DFT results

Q: What does PET-OMAD-S (machine-learned potential) give for the W-Mo-Cr compound WMo2Cr [P4/mmm, #123]?
A: The G_H is 95.44 GPa, the Young's modulus E in the Hill approximation is 255.8 GPa, the elastic stiffness constant C11 is 428.9 GPa, the elastic stiffness constant C12 is 186.8 GPa, the elastic stiffness constant C13 is 183.2 GPa and the elastic stiffness constant C33 is 437.1 GPa.

Task: estimate the MACE-MPA-0 (machine-learned potential) result for Rb2Cu2TeSe [Amm2, #38].
Answer: G_H 6.03 GPa, Young's modulus E in the Hill approximation 15.78 GPa, Poisson's ratio (Hill) 0.307, polycrystalline P-wave velocity 2.377 km s⁻¹, v_t (polycrystal) 1.254 km s⁻¹ and Debye temperature derived from elastic moduli 126.0 K

Task: estimate the PET-OMAD-S (machine-learned potential) result for cadmium germanium arsenide [P-4m2, #115].
Answer: G_H 23.49 GPa, Young's modulus E in the Hill approximation 62.17 GPa, elastic stiffness constant C11 82.99 GPa, elastic stiffness constant C12 39.77 GPa, elastic stiffness constant C13 49.53 GPa and elastic stiffness constant C33 85.05 GPa
Experiment gives CdGeAs2 (I-42d) a shear modulus of 29.5 GPa and a Young's modulus of 76.2 GPa.

Q: What does DFT (r2SCAN) give for BAl4As4Sb [Imm2]?
A: The G_H is 45.54 GPa, the Young's modulus E in the Hill approximation is 114.1 GPa, the Poisson's ratio (Hill) is 0.253, the empirical-model Hv is 6.876 GPa and the polycrystalline P-wave velocity is 5.837 km s⁻¹.

Q: What does PET-OMat-S (machine-learned potential) give for the Ta-Co-Cu compound Ta3Co2Cu [P-3m1, #164]?
A: The G_H is 35.25 GPa, the Young's modulus E in the Hill approximation is 99.53 GPa, the elastic stiffness constant C11 is 272.6 GPa, the elastic stiffness constant C12 is 161.8 GPa, the elastic stiffness constant C13 is 131.1 GPa and the elastic stiffness constant C33 is 299.5 GPa.

Q: What does DFT (r2SCAN) give for calcium metatantalate [C2/m, #12]?
A: The G_H is 56.76 GPa, the Young's modulus E in the Hill approximation is 144.9 GPa, the largest normal-mode wavenumber at the simulation cell's Brillouin-zone center is 863.6 1/cm, the Poisson's ratio (Hill) is 0.277, the polycrystalline P-wave velocity is 5.246 km s⁻¹ and the v_t (polycrystal) is 2.915 km s⁻¹.

Task: estimate the EAM (force field) result for the Ti-Mo compound TiMo2 [Fd-3m, #227].
Answer: G_H 69.69 GPa, Young's modulus E in the Hill approximation 182.8 GPa, elastic stiffness constant C11 251.5 GPa, elastic stiffness constant C12 116.3 GPa, elastic stiffness constant C44 71.14 GPa and Poisson's ratio (Hill) 0.311

Task: estimate the Stillinger-Weber (force field) result for cadmium mercury zinc telluride (CdHg4Zn3Te8) [P3m1, #156].
Answer: G_H 17.36 GPa, Young's modulus E in the Hill approximation 46.37 GPa, elastic stiffness constant C11 75.67 GPa, elastic stiffness constant C12 37.21 GPa, elastic stiffness constant C13 31.97 GPa and elastic stiffness constant C33 70.37 GPa